{"compound": "tetragonal yttrium silver fluoride (YAgF4)", "space_group": "P4/mmm", "method": "LDA", "volume per atom [Å3/atom]": 13.3}
{"compound": "orthorhombic PdAg2F3Br", "space_group": "Amm2", "method": "HSE06", "electron effective mass m* [m0]": 0.80}
{"compound": "cubic cesium lithium scandium chloride (Cs2LiScCl6)", "space_group": "Fm-3m", "system": "at 1 GPa", "method": "SCAN+rVV10", "volume per atom [Å3/atom]": 25.4, "experiment": "Cs2LiScCl6 (R-3m) at ambient pressure: volume = 27.66 Å³/atom (diffraction)"}
{"compound": "orthorhombic Zr-Ti-Ta-Mo compound ZrTiTa2Mo6", "space_group": "Amm2", "method": "SCAN+rVV10", "remark": "doubtful: it includes the strain energy of another functional's geometry", "ΔE_mix vs. Fmm2 TiTaMo3 and Fmm2 ZrTaMo3 [meV per atom]": 4.542}
{"compound": "trigonal Zn2MgS2Se", "space_group": "P3m1", "method": "WC", "directionally averaged hole effective mass (harmonic mean) [m0]": 0.351}
{"compound": "tetragonal barium sulfide (BaS2)", "space_group": "I4/mcm", "system": "biaxially strained by +1.5% in the (001) plane", "method": "DD-r2SCANH", "calculated energy band gap [eV]": 3.00, "experiment": "BaS2 (C2/c): optical gap = 2.7 eV (give or take 0.1, taken as an indirect gap, at room temperature, from a Tauc plot of transmittance, on a polycrystalline film)"}
{"compound": "AgAuN4Te2", "space_group": "P-1", "system": "-0.75% uniaxial strain along [010]", "method": "HSE06+D3", "cell length a [Å]": 4.057, "b-axis lattice constant [Å]": 6.439, "c [Å]": 8.673, "volumetric mass density [g/cm³]": 4.568, "avg. NN distance rNN [Å]": 1.847, "minimum distance from Te to its nearest neighbors [Å]": 2.563}
{"compound": "Cd3HgSTe3", "space_group": "P3m1", "method": "HSE06", "calculated min. direct gap [eV]": 0.372}
{"compound": "cubic tantalum gallium antimonide (Ta6GaSb)", "space_group": "Pm-3", "method": "PBEsol", "volume per atom [Å3/atom]": 17.5}
{"compound": "rhombohedral magnesium hafnium carbide (MgHf2C)", "space_group": "R-3m", "method": "PBEsol", "second-order elastic constant C13 [GPa]": 35.82, "second-order elastic constant C33 [GPa]": 171.6, "second-order elastic constant C44 [GPa]": 20.99, "direction-averaged ωp [eV]": 3.422, "ωp ∥ c [eV]": 2.529, "mean ρ0 × λ over crystal directions [10⁻¹⁶ Ω m²]": 18.84}
{"compound": "LaPtIn3", "space_group": "I4mm", "method": "HSE06", "N(E) within ~0.2 eV of EF [states/eV per atom]": 0.409}
{"compound": "trigonal Ti-Ta-Zn compound Ti3TaZn2", "space_group": "P-3m1", "system": "in the Ti3TaSn2 lattice", "method": "PBEsol", "ρ0λ along c [10⁻¹⁶ Ω m²]": 11.09}